When Pt replacing Mg (site 2 of 2) in trigonal Mg2SiO4 in P-3m1 (Pt doping level: 25%) is calculated with r2SCAN, the theoretical widest DOS gap near the Fermi level EF is 1.436 eV and the theoretical energy of the lowest unoccupied state relative to the highest occupied state is 1.436 eV. As measured, undoped Mg2SiO4 (forsterite, Pnma) has an optical gap of 7.5 eV (single crystal, onset of absorption, possibly excitonic, band gap may be higher, optical transmission). We ran SCAN on monoclinic K2SrCd2O4 (potassium strontium cadmium oxide) in C2/m and found that its theoretical widest DOS gap near the Fermi level EF is 1.743 eV and its theoretical energy of the lowest unoccupied state relative to the highest occupied state is 1.743 eV. We ran Hartree-Fock on Hf3N2O3 in Cmc21 and found that its theoretical widest DOS gap near the Fermi level EF is 11.67 eV and its theoretical energy of the lowest unoccupied state relative to the highest occupied state is 11.67 eV. We ran M08-SO on Ba replacing K in trigonal KNaPH in P3m1 (sublattice concentration 1/18) and found that its theoretical widest DOS gap near the Fermi level EF is 1.371 eV and its max. atomic spin moment ms is 0.006 μB. We ran HSE06 on a neutral Pb vacancy (site 3 of 8) in monoclinic Pb8S3Se3Te2 in Pm (32-atom supercell) (remark: doubtful: the cells may differ in a second way, such as a distortion that only some of them made, so their differences needn't come from the stated change) and found that its theoretical widest DOS gap near the Fermi level EF is 0.972 eV and its theoretical energy of the lowest unoccupied state relative to the highest occupied state is 0.000 eV. We ran HSE06 on cubic BaF2 in Fm-3m and found that its theoretical widest DOS gap near the Fermi level EF is 8.766 eV and its theoretical energy of the lowest unoccupied state relative to the highest occupied state is 8.766 eV. Measurements on it find a band gap of 11.0 eV (cubic fluorite). We ran PBEsol on a neutral Ca vacancy in scheelite-type CaSeO4 (24-atom supercell) and found that its theoretical widest DOS gap near the Fermi level EF is 3.359 eV and its theoretical energy of the lowest unoccupied state relative to the highest occupied state is 0.000 eV. We ran HISS on monoclinic Mo4S5SeTe2 in Pm and found that its theoretical widest DOS gap near the Fermi level EF is 1.097 eV and its theoretical energy of the lowest unoccupied state relative to the highest occupied state is 1.097 eV. When B replacing Al (site 2 of 3) in rhombohedral InAl5N4As2 in R3 (sublattice concentration 1/10) is calculated with HSE06, the theoretical widest DOS gap near the Fermi level EF is 1.141 eV and the theoretical energy of the lowest unoccupied state relative to the highest occupied state is 1.141 eV. When Mg replacing Bi in orthorhombic Bi2OS2 in Ibam (sublattice concentration 1/12) is calculated with LDA, the theoretical widest DOS gap near the Fermi level EF is 1.106 eV and the theoretical energy of the lowest unoccupied state relative to the highest occupied state is 0.000 eV. As measured, undoped Bi2OS2 (tetragonal layered, CeOBiS2 type, P4/nmm) has a band gap of 0.99 eV (powder, diffuse reflectance). We ran DD-RSH-CAM on Au substituting for Mn in CdMnBr4 in R-3m (1 in 4) (remark: doubtful: the moment doesn't fit the electron count, so bands are partly filled on this k-mesh) and found that its theoretical widest DOS gap near the Fermi level EF is 2.737 eV, its theoretical energy of the lowest unoccupied state relative to the highest occupied state is 0.000 eV, its total spin moment per cell is 15 μB and its max. atomic spin moment ms is 4.683 μB. We ran HSE06 on I substituting for Cl in PbCO2Cl in C2/m (1 in 8) and found that its theoretical widest DOS gap near the Fermi level EF is 4.138 eV and its theoretical energy of the lowest unoccupied state relative to the highest occupied state is 4.138 eV. When P substituting for Zn in zinc-blende ZnSe in F-43m (1 in 16) is calculated with HSE06, the theoretical widest DOS gap near the Fermi level EF is 1.716 eV, the theoretical energy of the lowest unoccupied state relative to the highest occupied state is 0.000 eV, the total spin moment per cell is 1 μB and the max. atomic spin moment ms is 0.289 μB. Experimentally, undoped ZnSe (F-43m) has a band gap of 2.6 eV (300 K). We ran HISS on a 2D slab of ZrTiI4 (zirconium titanium iodide) and found that its theoretical widest DOS gap near the Fermi level EF is 0.698 eV and its theoretical energy of the lowest unoccupied state relative to the highest occupied state is 0.698 eV. We ran HSE06 on a 2D slab of PdSnSe4 (palladium tin selenide) and found that its theoretical widest DOS gap near the Fermi level EF is 1.212 eV and its theoretical energy of the lowest unoccupied state relative to the highest occupied state is 1.212 eV. We ran DSH+SOC on a neutral Cd-on-Zn antisite (site 3 of 3) in Cd5Zn3Se8 in P3m1 (48-atom cell) and found that its theoretical widest DOS gap near the Fermi level EF is 1.968 eV and its theoretical energy of the lowest unoccupied state relative to the highest occupied state is 1.968 eV.